At the optB88-vdW level, a sheet of InSb3SeTe5 in Pm (1 layer) (remark: doubtful) shows an E_vac − E_CBM of 4.87 eV.

At the DFT-PBE level, a (11-20)-oriented surface of MgAl2N2 in R-3m (9.1 Å thick film) shows an E_vac − E_CBM of 3.18 eV.

At the DFT (LDA) level, a (0001)-oriented slab of trisilicon tetranitride (thickness ~7 Å, P replacing the outermost N atoms) shows an E_vac − E_CBM of 4.63 eV.

According to HSE06@PBE, a (010)-oriented surface of Sn2Ge3S2Te3 in Cm (4.1 Å thick film) has an E_vac − E_CBM of 3.56 eV.

According to PBE+D3(BJ), a (0001)-oriented surface of quartz-type germanium oxide (9.5 Å thick film) has an E_vac − E_CBM of 4.31 eV.

At the DFT (LDA) level, the (100) surface of ZrO2 in P42/nmc (7.2 Å film) shows an E_vac − E_CBM of 2.81 eV. In the lab, ZrO2 (phase not stated) shows an electron affinity of 2.07 eV.

According to DFT-HSE06, a (0001)-oriented surface of β-tin(IV) nitride (8.6 Å thick film) has an E_vac − E_CBM of 5.40 eV.

According to HSE06@PBE, a (001)-oriented surface of SrCaSi in Pnma (18.0 Å thick film) has an E_vac − E_CBM of 2.02 eV.

At the HSE06@PBE level, the (10-10) surface of HgSe in P3221 (8.7 Å film) shows an E_vac − E_CBM of 4.38 eV.

According to r²SCAN+D3(BJ), a (100)-oriented surface of BaLi2GeS4 in I-42m (6.7 Å thick film) has an E_vac − E_CBM of 3.25 eV.

At the HSE06@PBE level, a (0001) film of Y2O3 (about 10 Å thick) shows an E_vac − E_CBM of 0.99 eV.

At the DFT-PBE level, a (010)-oriented surface of hafnium zirconate in Cmmm (13.8 Å thick film) shows an E_vac − E_CBM of 3.87 eV.

According to HSE06@PBE, a (001)-oriented surface of lithium metaaluminate in P4_12_12 (6.3 Å thick film) has an E_vac − E_CBM of 2.17 eV.

At the PW91 level, the (11-20) surface of In2PAs in R3m (4.3 Å film) shows an E_vac − E_CBM of 3.64 eV.

According to HSEsol, a (110)-oriented surface of α-copper indium selenide (8.2 Å thick film) has an E_vac − E_CBM of 4.22 eV. Experimentally, CuInSe2 (chalcopyrite, I-42d) has an electron affinity of 4.58 eV (300 K).

At the r²SCAN+D3(BJ) level, a (11-20)-oriented surface of Al3PAs2 in P3m1 (6.0 Å thick film) shows an E_vac − E_CBM of 5.00 eV.

At the HSE06@PBE level, a (001)-oriented surface of bismuth selenide chloride in Pnma (7.5 Å thick film) shows an E_vac − E_CBM of 3.85 eV.

According to LDA+SOC, a sheet of orthorhombic GeS in Pnma (3 layers) has an E_vac − E_CBM of 3.83 eV. Experiment gives GeS (Pnma) an electron affinity of 4.11 eV (photoemission ionisation energy minus band gap).

According to DFT-PBE, a (11-20)-oriented surface of SrGaSiH in P3m1 (6.3 Å thick film) has an E_vac − E_CBM of 3.79 eV.

According to DFT-r2SCAN, a (001)-oriented surface of rutile hafnium dioxide (9.7 Å thick film) has an E_vac − E_CBM of 1.73 eV. In the lab, HfO2 (phase not stated) shows an electron affinity of 2.5 eV.

At the DFT (LDA) level, a (11-20)-oriented surface of Si2CGe in P3m1 (6.8 Å thick film) shows an E_vac − E_CBM of 4.57 eV.

At the HSE06@PBE level, a sheet of Bi2Sb2S3Te3 in Cm (2 layers) (remark: doubtful) shows an E_vac − E_CBM of 4.51 eV.

At the DFT-PBEsol level, a (11-20)-oriented surface of wurtzite cuprous chloride (7.4 Å thick film) shows an E_vac − E_CBM of 3.99 eV.

At the PBE+D3 level, substitutional silicon on the germanium site (site 3 of 3) in a sheet of germanium monophosphide (1 out of 18) shows an E_vac − E_CBM of 4.18 eV.